Calculated properties

[r2SCAN+rVV10 with independent particles and HSE06's gap, where absorption reaches 1 per μm] In4Ba5Te4S7 (Imm2, no. 44), structure relaxed with r2SCAN+rVV10: calculated optical bandgap (Eg^opt) = 2.42 eV; vs experiment: band gap = 2.13 eV (optical absorption edge)
[r2SCAN with independent particles and HSE06's gap, where absorption reaches 1 per μm] GdCd4O10B3 (Cm, no. 8), r2SCAN-optimized structure (remark: by direct transitions alone, 1.03 eV above the indirect gap): calculated optical bandgap (Eg^opt) = 4.74 eV
[G0W0 and the Wannier-Mott model, for the lowest exciton, which may be dark or indirect] 1T-GeI2, structure relaxed with r2SCAN+rVV10 (remark: with the binding by the Wannier–Mott model): calculated optical bandgap (Eg^opt) = 2.78 eV; vs experiment: band gap = 2.59 eV (optical measurement)
[G0W0 and the Bethe-Salpeter equation, for the lowest exciton, which may be dark or indirect] Hg3Bi2S2Cl8 (C2/m, no. 12), structure relaxed with r2SCAN+rVV10 (remark: estimated for the indirect exciton, with the direct one at 4.29 eV): calculated optical bandgap (Eg^opt) = 4.17 eV; vs experiment: band gap = 3.26 eV (optical measurement)
[r2SCAN with independent particles and HSE06's gap, where absorption reaches 1 per μm] SnCd2O4 (Pbam, no. 55), r2SCAN-optimized structure: calculated optical bandgap (Eg^opt) = 2.79 eV
[r2SCAN+rVV10 with independent particles and HSE06's gap, where absorption reaches 1 per μm] ZnHoCsTe3 (Cmcm, no. 63), structure relaxed with r2SCAN+rVV10 (remark: 4f levels left out): calculated optical bandgap (Eg^opt) = 2.25 eV; vs experiment: band gap = 2.12 eV (orthorhombic, approximate)
[r2SCAN+rVV10 with independent particles and HSE06's gap, where absorption reaches 1 per μm] rock-salt RbBr (Fm-3m), on the r2SCAN+rVV10 structure: calculated optical bandgap (Eg^opt) = 5.54 eV; vs experiment: band gap = 7.2 eV
[r2SCAN with independent particles and HSE06's gap, where absorption reaches 1 per μm] spinel Cr2CdS4 (Fd-3m, no. 227), r2SCAN-optimized structure (remark: by direct transitions alone, 0.52 eV above the indirect gap): calculated optical bandgap (Eg^opt) = 2.50 eV; vs experiment: optical gap = 1.57 eV (spinel, absorption edge)
[r2SCAN+U+rVV10 with independent particles and HSE06's gap, where absorption reaches 1 per μm] CdCl2-type NiCl2, at the r2SCAN+U+rVV10 geometry (remark: by direct transitions alone, 0.32 eV above the indirect gap): calculated optical bandgap (Eg^opt) = 4.56 eV; vs experiment: band gap = 4.7 eV
[G0W0 and the Bethe-Salpeter equation, for the lowest exciton, which may be dark or indirect] InPS4 (I-4, no. 82), r2SCAN-optimized structure (remark: estimated for the indirect exciton, with the direct one at 3.78 eV): calculated optical bandgap (Eg^opt) = 3.61 eV; vs experiment: band gap = 3.44 eV